First-principles data

Q: What does r2SCAN+rVV10 give for ordered BaTe0.5Se2.5 (space group Cm)?
A: The Ba RMS displacement per axis at 0 K is 0.045 angstrom, the Te RMS displacement per axis at 0 K is 0.043 angstrom and the Se RMS displacement per axis at 0 K is 0.048 angstrom.

Q: What does r2SCAN + spin-orbit coupling give for electrons in BaZnSn (space group P63/mmc) (remark: The undoped crystal's own electrons and holes change the coefficient by 10 μV/K or more up to 10²¹ per cm³ at 300 K, up to 10²¹ at 600 K and up to 10²¹ at 900 K, and the second set's often at heavier doping and lower temperature too. Those values hang on the overlap, and on giving electrons and holes the same relaxation time. r2SCAN can close a real gap)?
A: The Seebeck coefficient at 600 K and a carrier concentration of 1e+18 cm⁻³ is -9 μV/K.

Q: What does DFT (r2SCAN) give for Na2Ca3B5O8(SO4)2(OH)2Cl (space group C2/c) (at 300 K)?
A: The percentage contribution of four-phonon processes to the scattering of heat-carrying phonons is 13 and the percentage contribution of tunneling to thermal conductivity is 40.

Q: What does r2SCAN+rVV10 give for Hg2CdTe3 (space group Cc)?
A: The r.m.s. amplitude of vibration of mercury parallel to the a axis at 298 K is 0.206 angstrom, the rms displacement u_rms of Hg along [010] at T = 298 K is 0.206 angstrom, the Hg c-axis RMS displacement at 298 K is 0.208 angstrom, the r.m.s. amplitude of vibration of cadmium parallel to the a axis at 298 K is 0.171 angstrom, the rms displacement u_rms of Cd along [010] at T = 298 K is 0.168 angstrom and the Cd c-axis RMS displacement at 298 K is 0.171 angstrom.

Task: estimate the DFT (r2SCAN) result for SrZn (space group Cmcm).
Answer: E_f -0.20 eV per atom

Task: estimate the hybrid DFT (HSE06) result for a vacancy on the tellurium sublattice (V_Te) in ordered GeTe0.5Se0.5 (space group R3m).
Answer: ε(−/0) − Ev 0.01 eV, Ec − ε(−/0) 0.44 eV, ε(2−/−) − Ev 0.04 eV and Ec − ε(2−/−) 0.41 eV

Task: estimate the DFT (r2SCAN) result for marokite-type trimanganese tetraoxide.
Answer: θCW -154 K
Measurements on Mn3O4 (I41/amd) find a Curie-Weiss temperature of -663 K (fitted between 500 and 600 K, from the magnetic susceptibility, on a polycrystal).

Q: What does r2SCAN+U shifted to the HSE06 gap give for K6FeF12 (space group R-3)?
A: The RI at 589 nm (polarization ⊥ c) is 1.45 and the n (E ∥ c, λ = 589 nm) is 1.49.

Q: What does HSE06 + spin-orbit coupling give for Ba6Hf5S16 (space group I4/mmm)?
A: The intrinsic σ/τ along the a axis at 600 K is 4e-05 ×10¹⁸ per Ω m s.

Q: What does DFT (r2SCAN) give for Y2PtSi (space group P21/m)?
A: The Pt-site Vzz is 47.1 ×10²¹ V/m² and the Pt-site field-gradient asymmetry parameter is 0.05.

Q: What does r2SCAN + spin-orbit coupling give for CrMnFe6 (space group R-3m)?
A: The MAE density is -0.39 MJ/m³ and the MCA energy is -0.029 meV per magnetic atom.

Q: What does DFT (r2SCAN) give for ErGa2 on β-Ga2O3(100)?
A: The interfacial energy γ is -2.31 J/m^2.

Task: estimate the DFT (r2SCAN) result for 193Ir Mössbauer spectroscopy of CaIrGaAl (space group C2/m).
Answer: ΔEQ(Ir) 2.13 mm/s, Ir-site Vzz 13.7 ×10²¹ V/m² and Ir-site field-gradient asymmetry parameter 0.28

Task: estimate the r2SCAN shifted to the HSE06 gap result for KPtO2 (space group Cmcm).
Answer: 589 nm absorption coefficient due to k-conserving transitions 38 per μm

Task: estimate the r2SCAN with HSE06 band edges result for a vanadium-on-strontium substitution in ordered Ba0.8Sr0.2O (space group I4/m) (remark: further charges may be stable).
Answer: Ec − ε(+/2+) 0.05 eV

Task: estimate the r2SCAN + spin-orbit coupling result for Cu2ZnMnS4 (space group I-42m).
Answer: MAE density 0.13 MJ/m³, MCA energy 0.12 meV per magnetic atom, magnetic anisotropy field HK 1.3 T, dimensionless magnetic hardness (κ) 1.69 and BH_max limit 11 kJ/m³

Task: estimate the DFT (r2SCAN) result for Sc3Co3Zn8 (space group Immm).
Answer: Curie temp. 519 K

Q: What does r2SCAN + spin-orbit coupling give for mobile holes (h⁺) in InS (indium monosulfide) (space group P-6m2)?
A: The Seebeck coefficient at 900 K and a carrier concentration of 1e+21 cm⁻³ is 70 μV/K.

Task: estimate the DFT (r2SCAN) result for Co2Ir (space group Cmcm).
Answer: Ir-site Vzz -5.34 ×10²¹ V/m², Ir-site field-gradient asymmetry parameter 0.87, size of the Ir NMR quadrupolar coupling CQ 105 MHz and maximum iridium nuclear quadrupole resonance (NQR) frequency 59.0 MHz

Task: estimate the r2SCAN+U result for CsFeMo2O8 (space group P-3) (300 K).
Answer: κ-weighted median phonon lifetime for transport along the least conductive direction 4.2 ps

Task: estimate the DFT (r2SCAN) result for ordered Mg0.5Zn0.5Au (space group P63/mmc).
Answer: Au-site Vzz -12.1 ×10²¹ V/m² and Au-site field-gradient asymmetry parameter 0.00

Q: What does r2SCAN+rVV10 give for Pmc21 AlGaN2(010) [wurtzite (10-10)] on F-43m SiC(111)B?
A: The work of separation is 2.85 J/m^2, the shortest nearest-neighbor distance across the interface is 1.68 angstrom and the interface dipole potential is 0.58 eV.

Task: estimate the r2SCAN + spin-orbit coupling result for MnP2S6 (space group R3).
Answer: MAE density -0.036 MJ/m³ and MCA energy -0.042 meV per magnetic atom

Q: What does DFT (r2SCAN) give for ScMn4P2 (space group P42/mnm)?
A: The θCW is -1540 K.

Q: What does G0W0@r2SCAN, plus r2SCAN's shift by spin-orbit coupling give for chalcopyrite copper aluminum disulfide (using the r²SCAN-relaxed structure)?
A: The calculated minimum vertical gap between the valence and conduction bands is 3.31 eV.
Experiment gives it a band gap of 3.5 eV (chalcopyrite, 298 K).

Q: What does r2SCAN with HSE06 band edges give for cadmium on the magnesium site (Cd_Mg) in ordered Mg0.25Cd0.75O (space group P-43m) (growth conditions giving the lowest defect formation energy)?
A: The defect formation energy at the valence band maximum (q = 0) is -0.08 eV.

Q: What does DFT (r2SCAN) give for PdPt2Ga6 (space group P-3m1)?
A: The Pt-site Vzz is -1.96 ×10²¹ V/m² and the Pt-site field-gradient asymmetry parameter is 0.00.

Q: What does DFT (r2SCAN) give for La2OsAgC (space group P4/mmm)?
A: The size of the Os NMR quadrupolar coupling CQ is 1900 MHz and the maximum osmium nuclear quadrupole resonance (NQR) frequency is 950 MHz.

Task: estimate the r2SCAN + spin-orbit coupling result for Ni2Pt5Cu2 (space group C2/m).
Answer: orbital magnetic moment of nickel with spins along [4 0 −1] 0.042 μ_B, orbital magnetic moment of copper with spins along [4 0 −1] -0.006 μ_B and Ni orbital moment for magnetization along the b axis 0.002 μ_B

Task: estimate the r2SCAN+rVV10 result for BaAgSe2 (space group P4/mmm).
Answer: VLT (10 nm film) 76 %

Q: What does r2SCAN + spin-orbit coupling give for Ca3Ga5 (space group Cmcm) (remark: The undoped crystal's own electrons and holes change the coefficient by 10 μV/K or more up to 10²¹ per cm³ at 300 K, up to 10²¹ at 600 K and up to 10²¹ at 900 K, and the second set's often at heavier doping and lower temperature too. Those values hang on the overlap, and on giving electrons and holes the same relaxation time. r2SCAN can close a real gap. HSE06 gives these bands no gap)?
A: The undoped Seebeck coefficient at 300 K in the density-of-states scattering model is 2 μV/K, the undoped Seebeck coefficient at 600 K in the density-of-states scattering model is 5 μV/K and the undoped Seebeck coefficient at 900 K in the density-of-states scattering model is 9 μV/K.

Task: estimate the r2SCAN+rVV10 result for SnPo (space group R3m).
Answer: Sn-site Vzz -1.54 ×10²¹ V/m² and Sn-site field-gradient asymmetry parameter 0.00